| Formula | Space group | Case | Theory | Volume [Å³ per atom] | experiment |
|---|---|---|---|---|---|
| Ta3WS6 | R3 | +2.4% uniaxial strain along [11-20] | PBEsol | 17.2 | - |
| silver indium telluride | P3m1, No. 156 | - | LDA | 32.7 | AgInTe2 (I-42d): volume = 33.02 Å³/atom (diffraction) |